Cs6PdH2 in P-3m1
functional: r2SCAN+rVV10
volume: 65.9 Å³/atom

orthorhombic Sc2NbB5 in Pmma
functional: r2SCAN meta-GGA
formation energy: -0.88 eV/atom

tetragonal Ca3Cu5O8 in P4/mmm
functional: r2SCAN+U
remark: the magnetic order is undecided
magnetic moment: 0.06 μB/atom

orthorhombic Cs2BaCdBiAs in Pmc2_1
functional: HSE06 hybrid DFT
theoretical band gap: 0.75 eV

MgIn6As4Se4 in F-43m
functional: r2SCAN+rVV10
magnetic moment: 0.00 μB/atom

MnP-type CoAs
functional: r2SCAN meta-GGA
theoretical band gap: 0.00 eV
experiment: band gap 0 eV (metallic, no gap)

hexagonal Mg2ScS3 in P6_3/mmc
functional: r2SCAN+rVV10
shear modulus: 60 GPa
Young's modulus: 146 GPa

HgGeF6 in P-1
functional: r2SCAN meta-GGA
density: 6.65 g/cm³
energy above competing phases: 28 meV/atom
cohesive energy: 3.45 eV/atom

BeAl10O16 in R3m
functional: HSE06 hybrid DFT
theoretical band gap: 6.40 eV

hexagonal ScHf2N3 in P6_3mc, spin-orbit: if heavy
functional: the bands' velocities (r2SCAN, with PBEsol's spin-orbit correction)
plasma energy in r2SCAN, with any correction for spin-orbit coupling: 3.08 eV

tetragonal Mn2HF3 in P4_2/m
functional: r2SCAN meta-GGA
magnetic moment: 0.00 μB/atom

trigonal LiIrSe2 in P-3m1
functional: r2SCAN+rVV10
shear modulus: 43 GPa
Young's modulus: 108 GPa

osarsite (OsAsS) in P21/c
functional: HSE06 hybrid DFT
volume: 16.1 Å³/atom

orthorhombic K2BaBeI6 in Cmc2_1
functional: r2SCAN meta-GGA
magnetic moment: 0.00 μB/atom

cubic ThSeS in F-43m
functional: HSE06+D3
theoretical least direct gap: 2.98 eV
density: 7.48 g/cm³
energy above competing phases: 161 meV/atom

half-Heusler LuPtSb in F-43m
functional: r2SCAN meta-GGA
bulk modulus: 115 GPa

rhombohedral MgTc(BO3)2 in R-3
functional: r2SCANh
remark: the magnetic order is undecided
largest atomic moment: 1.82 μB
magnetisation: 0.00 T
lead of parallel spins over the best other order: -1 meV per magnetic atom

SbSiTe3 in R-3, temperature: 600, bands: hse06, carriers: holes, doping: 19
functional: strained cells' levels (r2SCAN, without spin-orbit coupling)
holes' deformation potential: 3.1 eV

RhIrSb2S2 in P21
functional: r2SCAN meta-GGA
density: 8.94 g/cm³
energy above competing phases: -1 meV/atom
cohesive energy: 4.56 eV/atom

V2WO8 in Pmmn, (001) surface
functional: r2SCAN+rVV10
surface energy: 0.38 J/m2

monoclinic TaOBr2 in C2/m, temperature: 300
functional: r2SCAN+rVV10
lattice thermal conductivity in r2SCAN with dispersion forces at 300 K in the best direction: 14.4 W/(m K)
mean lattice thermal conductivity with one isotope of each element at 300 K by the Boltzmann equation in r2SCAN: 9.40 W/(m K)
share of the heat-carrying phonons' scattering that is by four-phonon collisions at 300 K by the Boltzmann equation in r2SCAN: 11.0 %
free path beyond which half of the heat is carried at 300 K by the Boltzmann equation in r2SCAN: 27.9 nm
lattice thermal conductivity along a at 300 K by the Boltzmann equation in r2SCAN: 1.69 W/(m K)
lattice thermal conductivity along b at 300 K by the Boltzmann equation in r2SCAN: 14.45 W/(m K)

tetragonal ScHfAu4(111) surface in P4/mmm
functional: r2SCAN meta-GGA
surface energy: 1.47 J/m2

rhombohedral Sr7CaIr2O12 in R32
functional: Meep, on r2SCAN with the gap of HSE06
wire-grid extinction ratio at 365 nm: 1.7 dB
wire-grid transmittance at 365 nm: 91 %

trigonal CuCrTe2 in P-3m1
functional: r2SCAN meta-GGA
remark: the magnetic order is undecided
magnetic moment: 0.00 μB/atom